{"compound": "KThSe4", "space_group": "Pmmm, No. 47", "method": "r2SCAN+rVV10", "calculated band gap [eV]": 0.0}
{"compound": "Cs2AgPS4", "space_group": "C2", "method": "DD-r2SCANH with spin-orbit coupling", "calculated band gap [eV]": 4.6}
{"compound": "BaY2Si3O10", "space_group": "P4/mmm, No. 123", "method": "DFT-HSE06", "calculated band gap [eV]": 4.1}
{"compound": "KTlO2", "space_group": "R-3m, No. 166", "method": "DFT-HSE06", "calculated band gap [eV]": 2.1}
{"compound": "PdZr2S4", "space_group": "Cm, No. 8", "method": "DFT-HSE06", "calculated band gap [eV]": 1.0}
{"compound": "rhombohedral GeSe", "space_group": "R3m", "method": "HSE06 with spin-orbit coupling", "calculated band gap [eV]": 0.5, "experiment": "GeSe (Pnma): band gap 1.13 eV (single crystal, room-temperature absorption)"}
{"compound": "LiTlO", "space_group": "Pmmn, No. 59", "method": "rev-vdW-DF2", "calculated band gap [eV]": 0.7}
{"compound": "Tl2Cu2ZrS4", "space_group": "C2/m, No. 12", "method": "DFT-HSE06", "calculated band gap [eV]": 1.1}
{"compound": "selenium(IV) oxide", "space_group": "Ama2, No. 40", "method": "DFT-r2SCAN", "calculated band gap [eV]": 4.0}
{"compound": "double perovskite Cs2BiInBr6", "space_group": "Fm-3m", "method": "DFT-HSE06", "calculated band gap [eV]": 0.7}
{"compound": "ScSCl", "space_group": "Pmmn, No. 59", "method": "DFT-HSE06", "calculated band gap [eV]": 3.0}
{"compound": "chalcopyrite magnesium silicon arsenide", "space_group": "I-42d, No. 122", "method": "DFT-r2SCAN", "calculated band gap [eV]": 1.5, "experiment": "optical gap 1.83 eV (at an unstated temperature)"}
{"compound": "La2MgBe2Si4", "space_group": "Cmmm", "method": "DFT-PBEsol", "calculated band gap [eV]": 0.0}
{"compound": "CeCd(PO4)2", "space_group": "I-4m2, No. 119", "method": "DFT-HSE06", "calculated band gap [eV]": 3.1}
{"compound": "Rb3Ga4AsBr12", "space_group": "I23, No. 197", "method": "r2SCAN+rVV10", "calculated band gap [eV]": 3.6}
{"compound": "MgPtPb", "space_group": "F-43m, No. 216", "method": "DFT-r2SCAN", "calculated band gap [eV]": 0.0}